Calculated properties

When CsB2TaO6 (Pmn21) is measured, a = 7.548, b = 3.906, c = 9.771 Å (diffraction, on the paper's own axes). We ran DFT (r2SCAN) on orthorhombic CsB2TaO6 (Pmn2_1) and found that its lattice constant a is 7.607 Å, its lattice constant b is 3.909 Å and its lattice constant c is 9.835 Å.

When Sr4SbBr5 (C2/m) is calculated with hybrid DFT (HSE06), the lattice constant a is 19.67 Å, the lattice constant b is 4.650 Å and the lattice constant c is 9.035 Å.

We ran rVV10 on monoclinic SnGeO3 (P2_1/c) and found that its lattice constant a is 6.712 Å, its lattice constant b is 9.050 Å and its lattice constant c is 5.921 Å.

We ran DFT (r2SCAN) on rhombohedral Hf2Ta2WC5 (R-3m) and found that its lattice constant a is 3.193 Å and its lattice constant c is 38.91 Å.